Calculations on Ba3BrCl5 in Amm2 with PBEsol yield a static permittivity of 12.3.
Calculations on V5RuSi2 in P-4m2 with PBEsol yield a density of states within about 0.2 eV of the Fermi level of 0.504 states/eV per atom, a shear modulus (Hill average) of 138.0 GPa, a Young's modulus (Hill average) of 345.2 GPa, an elastic constant C11 of 416.4 GPa, an elastic constant C12 of 140.9 GPa and an elastic constant C13 of 124.3 GPa.
Calculations on Ba2InAlO5 in Imma with PBEsol yield a mean electron mass of 0.29 electron masses.
When LaPO4 (P21/c) is measured, the highest zone-centre phonon is 1092 cm⁻¹ (powder, 295 K, infrared absorption). Calculations on LaPO4 in I41/a with r²SCAN+D3(BJ)-ATM (remark: without LO-TO splitting) yield a top optical phonon of 1015 cm⁻¹.